Simulation summary

Calculations on trigonal antimony triiodide with B3LYP (remark: it relaxed far from the starting structure) yield a calculated bandgap energy of 3.77 eV. Experimentally, it has a band gap of 2.3 eV.
Calculations on B33 ZrNi in Cmcm with revPBE yield a longitudinal sound speed of 4.98 km/s, a shear-wave speed of 2.22 km/s and a Debye characteristic temperature of 284 K. When it is measured, the Debye temperature is 270 K (CrB type).
Calculations on cubic praseodymium hexaboride in Pm$\bar{3}$m with AM05 yield a cell parameter a of 4.119 Å. When it is measured, a = 4.121 Å (CaB6 type).
Calculations on pyrochlore Cd$_{2}$Re$_{2}$O$_{7}$ with PBE+D3 yield a ΔH$_{f}$ of -1.36 eV atom⁻¹.
With OFR2, we obtain for half-Heusler HfCoSb in F$\bar{4}$3m a calculated bandgap energy of 1.23 eV.
Calculations on monoclinic magnesium tungstate with DFT (PBE) yield an incompressibility of 132 GPa. When it is measured, the bulk modulus is 144 GPa (single crystal, high-pressure single-crystal diffraction of Macavei and Schulz).
With r2SCAN0, we obtain for trigonal titanium dibromide in P$\bar{3}$m1 a cell parameter a of 3.910 Å and a c-axis length of 6.493 Å. Experimentally, it has a = 3.629, c = 6.492 Å (CdI2 type).
With PBE0, we obtain for tetragonal molybdenum disilicide an incompressibility of 233 GPa. When it is measured, the bulk modulus is 191.8 GPa (tetragonal, sample density 5.991 g/cm3, about 96% dense).
With r2SCANh, we obtain for cubic perovskite CsCaCl3 in Pm-3m (on the r2SCAN+rVV10 structure) a calculated bandgap energy of 6.96 eV.
Calculations on Re2P in Pnma with PBE0 yield a ΔH$_{f}$ of -0.42 eV atom⁻¹.
Calculations on tetragonal Sc$_{2}$Co in I4/mcm with revTPSS yield a spin moment of scandium of 0.00 Bohr magnetons and a spin moment of cobalt of 0.00 Bohr magnetons.
Calculations on orthorhombic perovskite strontium hafnate in Pnma (at the r²SCAN equilibrium geometry) with r2SCANh yield a calculated bandgap energy of 5.66 eV. Experimentally, SrHfO3 (Pnma) has a band gap of 6.1 eV (film, spectroscopic ellipsometry).
Calculations on L12 ZrRh$_{3}$ with BLYP yield a ΔH$_{f}$ of -0.72 eV atom⁻¹.
Calculations on ThSi2-type BaGe2 in I41/amd with vdW-DF-cx yield a cell volume per atom of 27.2 Å³ per atom. Measurements on BaGe2 (I41/amd) find a volume of 27.76 Å³/atom (diffraction).
With r2SCAN meta-GGA, we obtain for cubic BaTiO3 in Pm-3m an incompressibility of 180 GPa. As measured, it has a bulk modulus of 200 GPa (cubic perovskite).
Calculations on triclinic Cs$_{2}$In$_{2}$(Te$_{4}$O$_{10}$)(TeO$_{3}$)$_{2}$ in P$\bar{1}$ with HSE06 hybrid DFT yield a cell parameter a of 5.836 Å, a unit-cell edge length b of 7.986 Å, a c-axis length of 11.342 Å, a unit-cell parameter α of 78.62 deg, a beta of 89.71 deg and a unit cell angle ∠(a, b) of 71.92 deg.
With optB86b-vdW, we obtain for hexagonal Laves phase zirconium dialuminide a cell volume per atom of 17.5 Å³ per atom.
With DFT (PBE), we obtain for orthorhombic indium vanadate in Cmcm a stiffness matrix element C33 of 132 GPa, a stiffness matrix element C44 of 42.8 GPa and a stiffness matrix element C66 of 34.0 GPa.
Calculations on rhombohedral NaYbS$_{2}$ in R$\bar{3}$m with r2SCAN meta-GGA yield a cohesive energy of 4.17 eV atom⁻¹.
With HSE06 hybrid DFT, we obtain for CrB-type niobium monoboride in Cmcm a cell volume per atom of 11.3 Å³ per atom. Measurements on NbB (Cmcm) find a volume of 11.39 Å³/atom (diffraction).
With revPBE, we obtain for theta-copper dialuminide a stiffness matrix element C33 of 168 GPa, a stiffness matrix element C44 of 25.4 GPa and a stiffness matrix element C66 of 40.0 GPa.
Calculations on α-TiAu with LAK yield a cell volume per atom of 17.6 Å³ per atom. In the lab, TiAu (Pm-3m) shows a volume of 17.23 Å³/atom (diffraction).
Calculations on cubic Ru$_{2}$VGe in Fm$\bar{3}$m with DFT (PBE) yield a cell parameter a of 6.025 Å.
With PBE0, we obtain for orthorhombic K$_{2}$AgVS$_{4}$ in Fddd a cell parameter a of 5.838 Å, a unit-cell edge length b of 13.162 Å and a c-axis length of 22.513 Å. As measured, it has a = 5.807, b = 12.939, c = 22.296 Å (diffraction, on the paper's own axes).